Calculated properties

tetragonal ordered BeS$_{0.5}$Se$_{0.5}$ (space group P-4m2, tetragonal), +0.8% uniaxial strain parallel to [110] by HSE06+BSE → n at 589 nm including e–h interaction 2.555
cubic VCu$_{7}$ (space group Fm-3m, cubic) by HSE06 hybrid DFT → net spin moment 0.37 Bohr magnetons per atom
rhombohedral La$_{2}$Rh$_{3}$Ge (space group R-3m, rhombohedral), -4.5% (0001) biaxial strain by r2SCAN meta-GGA → frequency of the lowest Γ-point optical mode (negative values denote imaginary frequencies) 61.49 cm^-1
tetragonal WCo$_{3}$AlCu (space group I4/mmm, tetragonal) by WC (remark: doubtful: it includes the strain energy of another functional's geometry) → E$_{form}$ -0.12 eV/atom
cubic Mg$_{4}$Au$_{4}$GaSn$_{3}$ (space group P-43m, cubic) by MACE-MPA-0 (machine-learned potential) → incompressibility 64 GPa
NbNi2Ga (space group P4/mmm) by DFT (PBEsol) → θ$_{D}$ from elastic constants 410.2 K [experiment: NbNi2Ga (Fm-3m): Debye temperature = 240 K (calorimetric, low-temperature specific heat)]
orthorhombic Mg$_{4}$Bi$_{6}$O$_{13}$ (space group Amm2, orthorhombic) by r2SCAN meta-GGA → calculated band gap 2.58 eV
rhombohedral Cu$_{2}$CrBr$_{6}$ (space group R-3, rhombohedral), at the lattice parameters of Cu$_{2}$MoBr$_{6}$ by rVV10+SOC → net spin moment 0.23 Bohr magnetons per atom
CuZn2Al6 (space group P-62m) by MACE-MPA-0 (machine-learned potential) (remark: without LO-TO splitting) → highest-frequency Γ mode without LO–TO splitting 274 cm^-1
Ta2Ge (space group I4/mcm) by DFT-LDA → DOS near E$_{F}$ (about ±0.2 eV) 0.594 states/eV per atom
trigonal Bi$_{3}$SbTe$_{4}$I$_{4}$ (space group P3m1, trigonal) by rVV10 → electron effective mass m* 0.35 m0
LaAgCuIn3 (space group P-6m2) by DFT (PBEsol) → calculated band gap 0.00 eV
tetragonal RuAu (space group P4/nmm, tetragonal), at the lattice parameters of NiAu by WC → DOS near E$_{F}$ (about ±0.2 eV) 0.907 states/eV per atom, ⟨v$_{F}$⟩ 3.728 10⁵ m/s
monoclinic Pb$_{3}$SnSe$_{2}$S$_{2}$ (space group C2/m, monoclinic) by BEEF-vdW → V/N 28.8 Å³ per atom
BaCdGa (space group P63/mmc), on the lattice of BaCdSn by PET-OMAD-S (machine-learned potential) → frequency of the lowest Γ-point optical mode (negative values denote imaginary frequencies) 29.36 cm^-1
WPt2 (space group Immm), +3% biaxial strain in the (001) plane by HSE06 hybrid DFT → calculated band gap 0.00 eV